crystal	symmetry	system	method	result	experiment
brownmillerite Sr2In2O5	Ima2	+2.4% biaxial strain in the (100) plane, other dimensions held	SCAN+rVV10	theoretical minimum direct band gap 1.312 eV	-
orthorhombic Sr2Mg3O5	Immm	-0.8% uniaxial strain along [001]	r2SCAN	theoretical minimum direct band gap 2.467 eV	-
tetragonal CaGa2SiN4	I-42m	at 3 GPa	HSE03	theoretical minimum direct band gap 3.311 eV	-
monoclinic Ba2SrAl2As4	C2/m	-	r2SCAN	theoretical minimum direct band gap 0.632 eV	-
rhombohedral Cu2SiCl6	R3	-	LDA	theoretical minimum direct band gap 1.600 eV	-
hexagonal PdO2	P6_3mc	+1% biaxial strain in the (0001) plane	M06-SX	theoretical minimum direct band gap 3.371 eV	-
monoclinic Cs2TiF4Cl2	C2/m	at 2 GPa	HISS	theoretical minimum direct band gap 5.603 eV	-
tetragonal MgMoO4	I4_1/amd	-	DD-r²SCANH	theoretical minimum direct band gap 6.564 eV	MgMoO4 (C2/m): optical gap = 4.97 eV (the energy at which the edge's Urbach tails converge, from 100 to 500 K, by optical absorption, on a single crystal)
triclinic MgZn4Te2Se3	P1	-	PBEsol	theoretical minimum direct band gap 1.338 eV	-
trigonal ordered Mg0.125Zn0.875O	P3m1	+3% biaxial strain in the (0001) plane, other dimensions held	HSE06	theoretical minimum direct band gap 2.696 eV	-
orthorhombic Cs4Mg2SnSi	Amm2	-	HSE06	theoretical minimum direct band gap 0.654 eV	-
monoclinic Ga2S2Se	Cc	-	Hartree-Fock	theoretical minimum direct band gap 9.175 eV	-
tetragonal RbIn4I5	I4/m	-	RS-DDH	theoretical minimum direct band gap 2.666 eV	-
Al4O4I3Br	Cm	-	HSE06+D3(BJ)	theoretical minimum direct band gap 3.016 eV; hole effective mass mh* harmonically averaged over directions 0.418 m0	-
InGa2N3	P3m1	-	HSE06	theoretical minimum direct band gap 1.568 eV	-
Cs2SiCl5Br	I4mm	-	rMGGAC	theoretical minimum direct band gap 3.886 eV	-